{"compound": "TaSiC2", "space_group": "P3m1", "method": "r2SCAN", "volume [Å³ per atom]": 12.0}
{"compound": "ZrGeO4 (zirconium germanate)", "space_group": "P2/c, No. 13", "method": "PBE", "volume [Å³ per atom]": 12.7, "experiment": "ZrGeO4 (I41/a): volume = 10.41 Å³/atom (diffraction)"}
{"compound": "Zn3WN4", "space_group": "Pm", "method": "MACE-MPA-0 (machine-learned potential)", "volume [Å³ per atom]": 12.8}
{"compound": "PtCu2Ti", "space_group": "F-43m", "method": "PBEsol", "volume [Å³ per atom]": 13.5}
{"compound": "ordered ZrI1.5Br1.5", "space_group": "Pm, No. 6", "method": "PBE+D3(BJ)", "volume [Å³ per atom]": 33.8}
{"compound": "PbGeO4", "space_group": "Cmmm, No. 65", "method": "PBE", "volume [Å³ per atom]": 12.2}
{"compound": "Al2Ni", "space_group": "I4/mmm, No. 139", "system": "+0.5% biaxial strain in the (001) plane", "method": "PBEsol", "volume [Å³ per atom]": 13.2}
{"compound": "ScBN2", "space_group": "P4/mmm, No. 123", "method": "PBEsol", "volume [Å³ per atom]": 9.1}
{"compound": "CdZnMo2O8", "space_group": "P2", "system": "+1.6% biaxial strain in the (100) plane", "method": "PET-OMat-S (machine-learned potential)", "volume [Å³ per atom]": 12.5}
{"compound": "AuNaH2O2", "space_group": "Pm, No. 6", "method": "PBEsol", "volume [Å³ per atom]": 10.8}
{"compound": "Zn4Mg2S3Se3", "space_group": "P3m1, No. 156", "method": "r2SCAN", "volume [Å³ per atom]": 22.2}
{"compound": "VTiZrN3", "space_group": "P3m1, No. 156", "system": "-3% biaxial strain in the (11-20) plane", "method": "MACE-MPA-0 (machine-learned potential)", "volume [Å³ per atom]": 9.8}
{"compound": "WC-type niobium nitride", "space_group": "P-6m2, No. 187", "method": "r2SCAN", "volume [Å³ per atom]": 10.9, "experiment": "volume = 10.44 Å³/atom (diffraction)"}
{"compound": "ordered Mg0.25Cd0.25Zn0.5O", "space_group": "P3m1, No. 156", "method": "PBE", "volume [Å³ per atom]": 13.4}
{"compound": "ordered AlP0.5As0.5", "space_group": "P-4m2, No. 115", "method": "PBE", "volume [Å³ per atom]": 22.2}
{"compound": "ordered Mg0.5Zn0.5SiN2", "space_group": "P2_1, No. 4", "method": "PBEsol", "volume [Å³ per atom]": 10.5}
{"compound": "Ag3Co", "space_group": "Cmmm, No. 65", "method": "EAM (force field)", "volume [Å³ per atom]": 16.0}
{"compound": "ordered W0.25Mo0.75O3", "space_group": "Pm, No. 6", "method": "r2SCAN+rVV10", "volume [Å³ per atom]": 12.3}
{"compound": "In2Si2O7 (indium disilicate)", "space_group": "C2/m, No. 12", "method": "SevenNet-l3i5 (machine-learned potential)", "volume [Å³ per atom]": 12.4, "experiment": "volume = 11.89 Å³/atom (300 K, diffraction)"}
{"compound": "VBiPb2O6", "space_group": "P4/mmm, No. 123", "method": "PBEsol", "remark": "not the ground state", "volume [Å³ per atom]": 14.1, "experiment": "VBiPb2O6 (Pc): volume = 16.36 Å³/atom (diffraction)"}
{"compound": "GeO2 (germanium dioxide)", "space_group": "P6_322, No. 182", "method": "PBE", "volume [Å³ per atom]": 18.2, "experiment": "GeO2 (P42/mnm): volume = 9.21 Å³/atom (diffraction)"}
{"compound": "TiN (titanium nitride)", "system": "-2% uniaxial strain along [001]", "method": "MEAM (force field)", "volume [Å³ per atom]": 9.4, "experiment": "unstrained TiN (Fm-3m): volume = 9.49 Å³/atom (diffraction)"}
{"compound": "ordered Mg0.5Zn0.5O", "space_group": "P-4m2, No. 115", "system": "-0.5% biaxial strain in the (001) plane", "method": "PET-MAD-S 1.6 (machine-learned potential)", "volume [Å³ per atom]": 11.8}
{"compound": "ordered InAs0.5P0.5", "space_group": "P2_1/m, No. 11", "method": "PET-MAD-S 1.6 (machine-learned potential)", "volume [Å³ per atom]": 27.3}